Ba4N2HI [R-3m]
functional: DFT-PBEsol
remark: without LO-TO splitting
highest-frequency Γ mode without LO–TO splitting: 705 cm-1

Cu2Bi2O2SSe [P4mm]
functional: HSE06+D3(BJ)
computed energy band gap: 1.41 eV
expt.: BiCuOS0.5Se0.5 (alloy, P4/nmm): band gap = 0.89 eV (infrared diffuse reflectance)

Ca2HfZrO6 [C2/m]
functional: HISS+SOC
atomic volume: 12.5 A^3/atom

BaAl4 [I4/mmm]
functional: DFT-PBEsol
remark: doubtful: differences from other cells or methods may come from unequal k-meshes, smearings or other settings
direction-averaged CLTE at 300 K: 13.99 ppm/°C
average Grüneisen parameter at 300 K: 1.384